Q: What does DFT (PBEsol) give for a sheet of bismuth sulfide (biaxial strain ε∥ = -2%)?
A: The electron affinity χ is 5.07 eV.

Task: estimate the DFT (LDA) result for ScHf2Nb (space group Pmm2) (-2% biaxial strain in the (001) plane).
Answer: electronic density of states near the Fermi level (within about 0.2 eV) 1.060 states/eV per atom and ⟨vF⟩ 2.730 10⁵ m/s

Q: What does WC+SOC give for germanium telluride (space group Fm-3m) (fixed MnTe cell)?
A: The ⟨vF⟩ is 6.950 10⁵ m/s.

Q: What does PET-OMAD-S (machine-learned potential) give for GeSSe (space group C2) (C2 order)?
A: The vt (polycrystal) is 1.658 km/s and the θD from the mean sound velocity is 186.8 K.

Task: estimate the MACE-MPA-0+D3(BJ) (machine-learned potential) result for Pb3HfTi2O9 (space group Cmmm).
Answer: lowest q = 0 optical phonon frequency ν_opt (minus sign if imaginary) -168.1 cm-1

Task: estimate the DFT (r2SCAN) result for InAuCuSn (space group P3m1).
Answer: computed energy gap 0.00 eV

Task: estimate the GFN1-xTB (tight binding) result for GeSi5 (space group I-4m2) (under biaxial strain of -2.25% in the (001) plane, other dimensions fixed).
Answer: lowest q = 0 optical phonon frequency ν_opt (minus sign if imaginary) 87.27 cm-1

Task: estimate the DFT (PBE) result for SnSi9 (space group R3m) (remark: without LO-TO splitting).
Answer: maximum zone-center phonon frequency (no LO-TO splitting) 486 cm-1

Task: estimate the DFT (LDA) result for PbSi5 (space group P3m1).
Answer: elastic stiffness constant C33 165.6 GPa, elastic stiffness constant C44 44.18 GPa, νH 0.257, polycrystalline P-wave velocity 5.648 km/s, vt (polycrystal) 3.230 km/s and θD from the mean sound velocity 381.6 K

Q: What does PET-OMat-S (machine-learned potential) give for PbCdSeTe (space group R3m) (uniaxial [0001] strain of +1.6%, laterally clamped)?
A: The lowest q = 0 optical phonon frequency ν_opt (minus sign if imaginary) is 40.66 cm-1.

Task: estimate the HSE06@PBE result for MgZnO2 (space group I41/amd) (+0.5% uniaxial strain along [100]).
Answer: computed minimum direct energy gap 4.767 eV
Measurements on MgZnO2 (alloy, P63mc) find a band gap of 4.5 eV (film).

Q: What does PET-OMat-S (machine-learned potential) give for PtNiSi4 (space group R-3m)?
A: The GH is 19.83 GPa, the VRH Young's modulus is 56.74 GPa, the elastic stiffness constant C11 is 162.1 GPa, the elastic stiffness constant C12 is 110.8 GPa, the elastic stiffness constant C13 is 131.0 GPa and the elastic stiffness constant C33 is 165.4 GPa.

Q: What does PBEsol+U give for B1 neodymium monosulfide (+2.4% [001] uniaxial strain) (remark: doubtful: the cell isn't fully relaxed)?
A: The electronic density of states near the Fermi level (within about 0.2 eV) is 3.027 states/eV per atom, the ⟨vF⟩ is 0.895 10⁵ m/s, the electron spin polarization in an energy window around EF is 90.81 %, the highest spin moment of any atom is 3.196 μB, the E_strained − E_unstrained is 795.7 meV/atom and the stress along the uniaxial loading direction (positive for tension) is 0.951 GPa.

Q: What does GW (G₀W₀@PBE) give for rhombohedral barium titanate (space group R3m) (biaxial ε∥ = -1.5%, (0001) plane)?
A: The computed energy gap is 3.74 eV.
In the lab, BaTiO3 (P4mm) shows a band gap of 3.3 eV (n-type).

Q: What does SevenNet-0 (machine-learned potential) give for a sheet of cadmium iodide (biaxial strain ε∥ = -2%)?
A: The E_strained − E_unstrained is 4.172 meV/atom and the average in-plane stress σ2D (+ tensile, − compressive) is -0.644 N/m.

Task: estimate the HSE06@PBE result for LaLuAl2O6 (space group Imm2).
Answer: computed minimum direct energy gap 6.429 eV